First-principles data

According to DFT-PBEsol, hexagonal LaCu₂ (P6/mmm) has a volume of 20 Å³ per atom. In the lab, it shows a volume of 20.81 Å³/atom (diffraction).
At the MACE-MPA-0 (machine-learned potential) level, orthorhombic HfSiO₄ (Fmmm) ([010] axis strained uniaxially by -0.8%) shows an energy relative to the unstrained cell of 0.243 meV/atom and a uniaxial stress, positive in tension of -0.400 GPa.
At the MACE-MPA-0 (machine-learned potential) level, orthorhombic PbCaO₂ (Pmma) shows a lowest optical phonon at the zone centre (negative if imaginary) of 64.29 cm⁻¹.
According to DFT-PBEsol, Li2TiWO6 (P4/m) has a formation energy of -2.4 eV per atom.
According to DFT-PBE, Ni4GaAl3 (P4/mmm) has a density of states within about 0.2 eV of the Fermi level of 0.417 states/eV per atom.
According to DFT-PBE, orthorhombic Al₄Cr₃Sn₆ (Ama2) has a formation energy of 0.1 eV per atom.
At the DFT-HSE06 level, a nanosheet of TiVTe₄ (remark: doubtful: this k-mesh is coarse for a metal) shows a work function of 5.0 eV.
At the PET-OMat-S+D3(BJ) (machine-learned potential) level, Na3SbS3 (R3c) shows a volume of 22 Å³ per atom.
According to PET-MAD-S 1.6 (machine-learned potential), Pt2Mo-type MoNi₂ (under biaxial strain of +1% in the (001) plane) has an energy relative to the unstrained cell of 3.145 meV/atom and a mean in-plane stress, positive in tension of 4.171 GPa.
At the DFT-PBEsol level, TiRuIrAl (P4mm) (+2% uniaxial strain along [110]) (remark: without LO-TO splitting) shows a highest zone-center phonon frequency of 408 cm⁻¹.
According to DFT-PBEsol, Ba2ZrNbO6 (P4/mmm) has a formation energy of -3.2 eV per atom.
According to PET-OMAD-S (machine-learned potential), tetragonal Ag₂InGaS₄ (I4̄) (+5.4% [001]/[100] shear strain) has an energy relative to the unstrained cell of 4.804 meV/atom and a shear stress of 1.301 GPa.